First-principles data

rhombohedral GaS [R-3m] by HSEsol => calculated least direct gap 2.77 eV, density 3.80 g/cm³, energy above competing phases 6 meV/atom; vs lab value: GaS (3-layer polytype, R-3m): band gap 2.55 eV (film, room-temperature photoluminescence); GaS (P63/mmc): density 3.86 g/cm³ (298 K)
cubic ordered Sr<sub>2</sub>AlTa<sub>0.25</sub>Nb<sub>0.75</sub>O<sub>6</sub> [Pm-3m] by Meep, on r²SCAN with the gap of HSE06 => wire-grid extinction ratio at 193 nm 36.1 dB, wire-grid transmittance at 193 nm 28 %